In experiments on BaZnSn (P63/mmc), the volume is 31.37 Å³/atom (diffraction). According to SevenNet-l3i5 (machine-learned potential), orthorhombic BaZnSn (Cmc21) has a volume of 32 Å³ per atom.
At the r2SCAN level, orthorhombic Ta2Nb2W5 (Immm) shows a volume of 17 Å³ per atom.
According to r2SCAN, Ti3RhPt2 (P4/mmm) has a volume of 15 Å³ per atom.
According to PBEsol, tetragonal ordered Lu2Sn0.5Ge0.5Te (I-4) has a volume of 36 Å³ per atom.
According to r2SCAN+D3(BJ), HfSn2Se6 (P-31m) has a volume of 26 Å³ per atom.
Experiment gives LiGaS2 (Pna21) a volume of 20.01 Å³/atom (diffraction). At the HSE06 level, tetragonal LiGaS2 (I-42d) shows a volume of 20 Å³ per atom.
At the PET-MAD-S 1.6+D3(BJ) (machine-learned potential) level, monoclinic ordered GaSe0.125S0.875 (Cm) shows a volume of 22 Å³ per atom.
At the SevenNet-l3i5 (machine-learned potential) level, tetragonal TaTi2O6 (P42/mnm) shows a volume of 11 Å³ per atom.
At the PET-OMat-S (machine-learned potential) level, rhombohedral Ti3MoC3N (R3m) shows a volume of 10 Å³ per atom.
According to PBEsol, cubic NbW2Mo (F-43m) has a volume of 16 Å³ per atom.
At the EAM (force field) level, tetragonal Ti2Co8CuNi (P-4m2) shows a volume of 13 Å³ per atom.
According to MACE-MPA-0 (machine-learned potential), MgHf4Zn (P4/mmm) has a volume of 21 Å³ per atom.